Fe2O(PO4) (C2/c): theory against experiment

Volume: calculated: r²SCAN+U 11.24 Å³/atom; HSE 11.18 Å³/atom; PBE+U 11.63 Å³/atom; PBE0 11.18 Å³/atom | lab: 11.10 Å³/atom (diffraction)